{"compound": "SrTiO3", "space_group": "R-3", "method": "DFT (r2SCAN)", "mean atomic volume [Å³ per atom]": 13.2, "measured": "SrTiO3 (Pm-3m): volume = 11.91 Å³/atom (diffraction)"}
{"compound": "Au₂ZnSiS₂Te₂", "space_group": "C2", "method": "DFT (PBEsol)", "lowest zone-center optical phonon frequency (negative if imaginary) [cm^-1]": 35.26}
{"compound": "YScPdCu", "space_group": "F4̄3m", "method": "DFT (PBEsol)", "lowest zone-center optical phonon frequency (negative if imaginary) [cm^-1]": 70.89, "total EPC strength λ": 0.623, "mean free path of electrons at 300 K [nm]": 3.700}
{"compound": "Ru3As2", "space_group": "P-3m1", "system": "on the lattice of Ru3P2", "method": "DFT (PBEsol)", "DOS near E_F (about ±0.2 eV) [states/eV per atom]": 0.526}